Mg2Cd4Se2S3Te (space group Cm) | PBEsol | volume 26.7 Å³/atom
Fe2PtNiN (space group P4/mmm), at a pressure of 5 GPa | HSE06 | density of states within about 0.2 eV of the Fermi level 0.287 states/eV per atom | spin polarisation near the Fermi level -45.24 % | largest spin moment on one atom 3.133 μB
TaCo2 (space group Fd-3m) | EAM (force field) | volume 13.0 Å³/atom; vs experimental value: volume = 12.59 Å³/atom (diffraction)
TiNb4Mo (space group F-43m) | AM05 | volume 17.9 Å³/atom